Simulation summary

Crystal, Symmetry, Case, Theory, Remark, Electron affinity [eV], lab value
tetragonal C1 Ge2 Si3(1 0 0) surface, I-4m2, 3.6 Å film, PBE, -, 4.26, -
ferroelectric orthorhombic zirconia(1 0 0) surface, -, 5.3 Å film, LDA, -, 4.09, ZrO2 (phase not stated): electron affinity 2.5 eV
monoclinic Ga2 In2 S1 Se3, Cm, "isolated sheet, 1 layer", PBE+rVV10L, doubtful, 4.45, -
β-tin nitride(0001) surface, -, 3.4 Å film, HSE06@PBE, -, 4.68, -
wurtzite gallium nitride(10-10) surface, P6_3mc, 11.0 Å film, HSE06@PBE, -, 3.69, "electron affinity 4.06 eV ((10-10) face, scanning tunnelling spectroscopy in vacuum)"
cubic rubidium sulfide(1 1 1) surface, -, 9.0 Å film, PBE+D4, -, 1.05, -
wurtzite AlN, P63mc, "(10-10) surface, 10.8 Å film", HSE06, -, 2.65, AlN (P63mc): electron affinity 1.9 eV
chalcopyrite MgSiAs2, I-42d, "(110) surface, 4.2 Å film", PBE, -, 4.24, -
ZrTiO4, P21212, "(010) surface, 12.8 Å film", PBE+U, -, 3.67, -
BiSb3Se2Te4, Cm, "sheet, 2 layers", r2SCAN+D3(BJ), doubtful, 4.32, -
tetragonal Ge1 O4 Si1(1 1 0) surface, I4_1md, 6.5 Å film, HSE06@PBE, -, 5.14, -
tetragonal silver aluminum telluride(1 1 0) surface, I-42d, 11.0 Å film, PBEsol, -, 4.01, -
rutile TiO2, P42/mnm, "(100) surface, 6.9 Å film", PBE, -, 5.64, "TiO2 (rutile, P42/mnm): electron affinity 3.9 eV (approximate)"
monoclinic Ag3 Cs1 S2(1 0 0) surface, C2/m, 14.6 Å film, LDA, -, 3.70, -
rutile hafnium oxide(0 0 1) surface, -, 4.8 Å film, r2SCAN, -, 1.87, HfO2 (phase not stated): electron affinity 2.7 eV
Bi6 S11 Sb2 Se1, -, isolated sheet, r2SCAN, doubtful, 5.17, -
CuPt-ordered In2PAs, R3m, "(11-20) surface, 6.3 Å film", PBE, -, 4.45, -
trigonal C2 K2 Pt1(11-20) surface, P-3m1, 5.1 Å film, HSE06@PBE, -, 0.62, -
trigonal Cd2 S1 Se1(11-20) surface, P3m1, 10.5 Å film, PBE, -, 4.26, -
rocksalt calcium selenide(1 1 0) surface, -, 8.4 Å film, PBEsol, -, 2.54, CaSe (Fm-3m): electron affinity 2.32 eV (temperature dependence of conductivity and thermionic emission)
tetragonal Mg1 O2 Zn1(1 1 0) surface, P4/mmm, 6.4 Å film, vdW-DF-C09, -, 3.18, -
α-quartz GeO2, P3121, "(0001) surface, 11.6 Å film", PBE+D3(BJ), -, 4.73, -
monoclinic In4 S1 Se1 Te2, Pm, "isolated sheet, 2 layers", LDA, -, 4.77, -
orthorhombic As2 Ba2 Cd1(1 0 0) surface, Cmc2_1, 4.6 Å film, PBE, -, 1.41, -
ZnSeO4, P2/c, "(001) surface, 9.6 Å film", WC, "doubtful: the cells may differ in a second way, such as a distortion that only some of them made, so their differences needn't come from the stated change", 5.52, -
rhombohedral Al4 As1 Ga1 P4(11-20) surface, R3m, 3.9 Å film, PBEsol, -, 3.85, -
rhombohedral Al1 C1 In1 Te1(11-20) surface, R3m, 7.7 Å film, PBE, -, 3.88, -
monoclinic S3 Sb4 Te3(0 1 0) surface, Cm, 8.2 Å film, PBEsol, -, 4.10, -
GeS2, P42/nmc, "sheet, 2 layers", r2SCAN+rVV10, -, 4.27, -
hexagonal As2 Ga3 P1(10-10) surface, P6_3mc, 6.8 Å film, PBEsol, -, 3.95, -
rhombohedral Al2 As5 Ga3(11-20) surface, R3m, 6.0 Å film, PBEsol, -, 4.99, -
GeSiN2O, Cm, "(010) surface, 9.0 Å film", PBE, -, 4.82, -